First-principles data

compound  symmetry  method  average volume per atom [A^3/atom]  lab value
K2CaCeSe4  P2/m  r2SCAN+rVV10  29.6  -
LuBa2S3Br  P4/nmm  r2SCAN+rVV10  29.9  -
NaCo2(SO3)2(OH)·H2O  P-1  r2SCAN+U+rVV10  10.9  volume = 11.29 Å³/atom (293 K, diffraction)
Y2Te2Se  Ibam  r2SCAN+rVV10  30.5  -
SrMgPt2Si2  P-3m1  r²SCAN  19.2  -
Sn2AuNi2Sb2  R-3m  r²SCAN  20.2  -
ZrMnGa  Amm2  r²SCAN  16.9  -
MnCaF6  C2/m  r2SCAN+U  15.2  -
Cu3GeSe2S2  Fmm2  r²SCAN  19.4  -
Ga2IrRhBa  P4/nmm  r²SCAN  20.1  -
C12H10Br2HgN2  P-1  r2SCAN+rVV10  11.7  -
In2PdLa  Cmcm  r²SCAN  23.9  volume = 23.24 Å³/atom (diffraction)